Calculated properties

According to DFT-r2SCAN, the (010) facet of monoclinic Al$_5$InAs$_6$ in Cm, #8 (6.1 Å thin film) has an ionization energy of 5.57 eV.
At the DFT-HSE06 level, Nb incorporated on the Sn sublattice in orthorhombic Sr$_3$Sn$_2$O$_7$ in Cmcm, #63 (sublattice concentration 1/4) shows a computed widest band gap in the vicinity of the Fermi level of 3.366 eV, a computed ε(lowest unoccupied) − ε(highest occupied) of 0.312 eV, a net spin magnetization integrated over the cell of 0.992 Bohr magnetons and a largest single-site spin moment (m$_{max}$) of 0.752 Bohr magnetons.
At the PET-OMAD-S (machine-learned potential) level, the (010) facet of monoclinic Ca$_2$Ge$_2$Se$_3$Te$_3$ in Cm, #8 (4.8 Å thin film) shows a surface energy of 0.26 J/m^2.
At the DFT-PBEsol level, As incorporated on the S sublattice (next to 2 Mo and 1 Nb) in a sheet of NbMoS$_4$ (12.5% As doping) shows an out-of-plane distance between the outermost atoms of 3.401 Å, a mean dopant–neighbour distance over the 3 closest atoms of 2.604 Å and an areal strain based on area per atom of -0.561 %.
According to PET-OMat-S (machine-learned potential), a neutral vacancy on the La sublattice in orthorhombic LaAu$_2$ in Imma, #74 (24-site supercell, μ_La at the La-rich limit) has a defect formation enthalpy ΔH$_f$ of 2.89 eV.
At the MACE-MPA-0+D3(BJ) (machine-learned potential) level, the (11-20) surface of wurtzite AlP in P63mc (9.6 Å film) shows a surface energy of 1.05 J/m^2.
According to rVV10, a nanosheet of monoclinic InGaSe$_2$ in Cm, #8 (2 layers thick) has a cleavage energy E$_{cl}$ of 0.45 J/m^2.
At the DFT-PBEsol level, a neutral C-on-Si antisite (site 1 of 3) in trigonal GeSi$_3$C$_3$Sn in P3m1, #156 (32-site supercell) shows a N(E) within ~0.4 eV of E$_F$ of 0.135 states/eV per atom.
At the DFT (LDA) level, tetragonal molybdenum mononitride (MoN) in I4/mmm, #139 shows a N(E) within ~0.2 eV of E$_F$ of 0.475 states/eV per atom and an average v$_F$ of 4.701 10⁵ m/s.
According to DFT-r2SCAN, Nb incorporated on the W sublattice in tetragonal WMoO$_6$ in P4mm, #99 (sublattice concentration 1/4) has a unit-cell edge length a of 5.318 Å, a unit-cell edge length c of 4.029 Å and a relative variation of the volume per atom of 1.203 %.
According to MACE-MPA-0 (machine-learned potential), hexagonal Mo$_2$CrN$_3$ in P-6m2, #187 has a G$_{Hill}$ of 176.0 GPa, a Hill Young's modulus E$_H$ of 459.2 GPa, an elastic tensor component C$_{11}$ of 603.0 GPa, an elastic tensor component C$_{12}$ of 280.1 GPa, an elastic tensor component C$_{13}$ of 244.5 GPa and an elastic tensor component C$_{33}$ of 800.8 GPa.
According to r2SCAN+D3(BJ), tetragonal Ta$_2$Se in P4/nmm, #129 has a unit-cell edge length a of 3.367 Å and a unit-cell edge length c of 9.910 Å. In the lab, it shows a = 3.375, c = 9.832 Å (diffraction).
At the DFT-PBEsol level, a neutral Se-on-Te antisite (site 3 of 3) in a sheet of BiSb$_3$Se$_3$Te$_3$ (20-site supercell) (remark: doubtful) shows an ionization energy of 5.10 eV.
According to MACE-MPA-0+D3(BJ) (machine-learned potential), W incorporated on the Ta sublattice in orthorhombic CuTaS$_3$ in Pnma, #62 (sublattice concentration 1/8) has an energy of substitution of 1.84 eV.
At the DFT-PBEsol level, the (100) facet of orthorhombic FeTeS in Pmn2$_1$, #31 (5.4 Å thin film) (remark: doubtful) shows a workfunction of 4.84 eV.
According to DFT-r2SCAN, the (100) facet of orthorhombic aluminum antimonide (AlSb) in Cmcm, #63 (10.9 Å thin film) has a surface energy of 0.45 J/m^2.